| crystal | symmetry | functional | net magnetization [μB/atom] | measured |
|---|---|---|---|---|
| Mn₂CoSn | F4̄3m, No. 216 | SCAN | 2.26 | saturation moment per atom = 0.745 μB (polycrystal, 5 K, SQUID) |